Computed values

Compound	Symmetry	Case	Functional	Remark	Result	measured
GaF3	R-3c	S atom occupying a F lattice site, 16.7% S	mBJ	doubtful	calculated width of the largest electronic gap close to EF 5.296 eV	undoped GaF3 (R-3c): band gap 9.8 eV
M'-YTaO4	P2/c	F atom occupying an O lattice site (4-fold site), 1 in 16	HSE06@PBE	-	calculated width of the largest electronic gap close to EF 4.769 eV; calculated energy gap between occupied and unoccupied states 1.028 eV; total magnetic moment per cell 1 μ_B; highest spin moment of any atom 0.528 μ_B	undoped YTaO4 (P2/c): band gap 5.1 eV (powder, absorption edge and luminescence excitation)
beta-Li3PO4	Pmn21	-	HSE06@PBE	-	calculated width of the largest electronic gap close to EF 7.693 eV; calculated energy gap between occupied and unoccupied states 7.693 eV	Li3PO4 (Pnma): optical gap 8.37 eV (single crystal, 78 K, optical absorption edge at K = 100 cm-1)
ZnO	Imm2	under -4.5% of biaxial strain in the (110) plane	PBE	-	calculated width of the largest electronic gap close to EF 0.687 eV; calculated energy gap between occupied and unoccupied states 0.687 eV	unstrained ZnO (P63mc): band gap 3.4 eV (0 K)
cubic BaTiO3	-	neutral Ti vacancy, 35-atom cell	PBEsol	-	calculated width of the largest electronic gap close to EF 2.497 eV; calculated energy gap between occupied and unoccupied states 0.000 eV	undoped BaTiO3 (Pm-3m): band gap 3.41 eV (thermal gap from high-temperature equilibrium conductivity (above 600 C), conductivity minimum vs PO2)
LiMn2InTe4	I-42m	neutral Mn vacancy, 32-atom cell	PBE	-	calculated width of the largest electronic gap close to EF 0.487 eV; calculated energy gap between occupied and unoccupied states 0.000 eV	-
YNbO4	P2/c	neutral Y-on-Nb antisite defect, 24-atom cell	PBE	-	calculated width of the largest electronic gap close to EF 3.471 eV; calculated energy gap between occupied and unoccupied states 0.000 eV	undoped YNbO4 (monoclinic fergusonite, C2/c): band gap 4.55 eV (powder, UV-vis diffuse reflectance)
SnSi5C6	Cm	neutral C vacancy (site 1 of 6), 36-atom cell	LAK	-	calculated width of the largest electronic gap close to EF 1.075 eV; calculated energy gap between occupied and unoccupied states 0.096 eV	-
NaLiNb2O6	R3	-	PBEsol	-	calculated width of the largest electronic gap close to EF 3.153 eV; calculated energy gap between occupied and unoccupied states 3.153 eV	-
matlockite (PbFCl)	P4/nmm	neutral Pb vacancy, 24-atom cell	HSE06@PBE	-	calculated width of the largest electronic gap close to EF 3.534 eV; calculated energy gap between occupied and unoccupied states 1.146 eV	undoped PbFCl (P4/nmm): band gap 5.2 eV (single crystal, reflection spectroscopy)
ZrCl4	P2/c	neutral Cl vacancy (2-fold site), 30-atom cell	HSE06@PBE	-	calculated width of the largest electronic gap close to EF 3.655 eV; calculated energy gap between occupied and unoccupied states 1.155 eV; total magnetic moment per cell 1 μ_B; highest spin moment of any atom 0.316 μ_B	-
Ga2AlN3	I-4m2	-	SCAN	-	calculated width of the largest electronic gap close to EF 2.849 eV; calculated energy gap between occupied and unoccupied states 2.849 eV	Ga2AlN3 (alloy, P63mc): band gap 4.09 eV (film, photoluminescence peak)
Ba2ZrTiO6	Fm-3m	neutral O vacancy, 30-atom cell	HSEsol	-	calculated width of the largest electronic gap close to EF 2.288 eV; calculated energy gap between occupied and unoccupied states 0.000 eV	undoped Ba2ZrTiO6 (alloy, Pm-3m): band gap 3.3 eV (diffuse reflectance)
WMoS2Se2	Pm	neutral S-on-Se antisite defect (site 4 of 4), 24-atom cell	r2SCAN+D3(BJ)	-	calculated width of the largest electronic gap close to EF 0.882 eV; calculated energy gap between occupied and unoccupied states 0.882 eV	WMoS2Se2 (alloy, P63/mmc): optical gap 1.74 eV (nanostructure, UV-Vis absorbance)
MgZn2O3	R3	-	HSEsol	-	calculated width of the largest electronic gap close to EF 3.160 eV; calculated energy gap between occupied and unoccupied states 3.160 eV	MgZn2O3 (alloy, P63mc): band gap 3.99 eV (film, optical transmission)
Al3PAsSb	P3m1	-	PBE	-	calculated width of the largest electronic gap close to EF 0.554 eV; calculated energy gap between occupied and unoccupied states 0.554 eV	-